Task: estimate the r²SCAN+rVV10 result for cubic SnTlO₃ [Pm3̄m, #221].
Answer: volume 13 Å3/atom

Task: estimate the HSE06 result for monoclinic Zn(C₂H₃O₂)₂·2H₂O [C2/c, #15].
Answer: computed band gap 7.0 eV

Q: What does HSE06 give for ilmenite KSbO₃?
A: The formation energy per atom is -1.6 eV atom⁻¹.

Task: estimate the r²SCAN result for monoclinic Be₁₃B₆ [C2/m, #12].
Answer: computed band gap 0.0 eV

Q: What does r²SCAN+U+rVV10 give for VMoO5 [P4/n]?
A: The largest atomic magnetic moment is 0.67 μB, the net magnetization is 0.00 T and the min(E_non-FM) − EFM is -8 meV per magnetic atom.
Experiment gives VMoO5 (P4/n) an ordered moment of 0.41 μB (for V, 2 K, neutron powder diffraction).

Task: estimate the r²SCAN+rVV10 result for the (11-1) surface of Sc10O6Se9 [C2/m].
Answer: surface energy σ 0.8 J/m^2

Q: What does a learned potential, quasi-harmonic to first order, on a structure that the potential relaxed and DFT didn't give for cubic Al₆Ca₄O₁₂Te [I4̄3m, #217]?
A: The direction-averaged linear CTE at 300 K (MLIP) is -0.6 ppm/°C, the MLIP-predicted mean CLTE, 300 K to 1000 K is 0.8 ppm/°C, the average Grüneisen parameter at 300 K from a machine-learning potential is -0.090, the thermal pressure coefficient αK_T at 300 K (MLIP) is -0.16 MPa/K, the a-axis CTE at 300 K (MLIP) is -0.6 ppm/°C and the MLIP-predicted axial thermal expansion coefficient αb at 300 K is -0.6 ppm/°C.

Q: What does r²SCAN give for tetragonal Ni₂CaSi₂ [I4/mmm, #139]?
A: The ρ(300 K) is 13 μΩ cm.

Task: estimate the r²SCAN result for monoclinic NbBiO₄ [P2/c, #13].
Answer: volume 13 Å3/atom
Experimentally, NbBiO4 (P-1) has a volume of 13.55 Å³/atom (diffraction).

Task: estimate the r²SCAN result for orthorhombic MoWI₄ [Cmc2₁, #36].
Answer: volume 38 Å3/atom

Q: What does r²SCAN+U give for cubic In₃FeO₆ [Ia3̄, #206]?
A: The magnetic moment is 0.0 μB per atom.

Task: estimate the r²SCAN result for hexagonal WSc₂B₆ [P6/mmm, #191].
Answer: density 6.74 g cm⁻³, E_compound − E_competing phases 39 meV/atom, crystal binding energy relative to isolated atoms 6.71 eV atom⁻¹ and D(EF) 0.11 per eV per atom